KNiCoTe2 in I-4m2 was studied in r2SCAN meta-GGA, where its formation energy equals -0.41 eV per atom.

AuSnF<sub>6</sub> in P-1 was studied in r2SCAN meta-GGA, where its formation energy equals -2.01 eV per atom.

Within HSE06 hybrid DFT, PON in Cc is found to have a calculated band gap of 6.72 eV.

Within r2SCAN meta-GGA, SiP2O7 in P63/m is found to have a volume of 11.6 Å³ per atom. In experiments on SiP2O7 (P21/c), the volume is 10.88 Å³/atom (diffraction).

Within DFT (PBE), NbVOCl5 in Cc is found to have a largest atomic moment of 1.68 μB, a magnetisation of 0.17 T and a lead of parallel spins over the best other order of 14 meV per magnetic atom.

Within DFT (PBE), EuPtIn in Pnma is found to have a volume of 23.8 Å³ per atom.

Within r2SCAN+rVV10, Cs<sub>2</sub>CuHgCl<sub>6</sub> in P4<sub>2</sub>/mnm is found to have a density of 4.42 g/cm³, an energy above competing phases of -14 meV/atom and a cohesive energy of 2.93 eV/atom.

Within r2SCAN meta-GGA, NbPt2 in I4/mmm is found to have a formation energy of -0.75 eV per atom.

CrAl<sub>2</sub> in I4/mmm was studied in r2SCAN meta-GGA, where its bulk modulus equals 123 GPa.

Ba<sub>3</sub>Lu<sub>2</sub>O<sub>5</sub>Cl<sub>2</sub> in I4/mmm was studied in r2SCAN meta-GGA, where its net magnetic moment equals 0.00 μB per atom.

Within DFT (PBE), Zr<sub>3</sub>Nb<sub>2</sub>Si<sub>3</sub>C in P6<sub>3</sub>/mcm is found to have a net magnetic moment of 0.00 μB per atom.

Gd<sub>7</sub>Tl<sub>3</sub>C<sub>2</sub> in Cmmm was studied in r2SCAN meta-GGA, where its largest atomic moment equals 7.04 μB, its magnetisation equals 1.99 T, its size of the spin polarisation at Fermi level equals 81 % and its lead of parallel spins over the best other order equals 16 meV per magnetic atom.

Ra<sub>2</sub>SrMoO<sub>6</sub> in P6<sub>3</sub>mc was studied in r2SCAN meta-GGA, where its density equals 6.83 g/cm³, its energy above competing phases equals 91 meV/atom and its cohesive energy equals 5.47 eV/atom.

UO<sub>2</sub>(O<sub>2</sub>)·4H<sub>2</sub>O in C2/c was studied in r2SCAN+rVV10, where its net magnetic moment equals 0.00 μB per atom.

Within r2SCAN meta-GGA, ZrPd<sub>3</sub> in R-3m is found to have a calculated band gap of 0.00 eV.

Within DD-r2SCANH with spin-orbit coupling, Na<sub>2</sub>ZnSiO<sub>4</sub> in Pc is found to have an excess of the least direct gap over the band gap by DD-r2SCANH of 0.20 eV.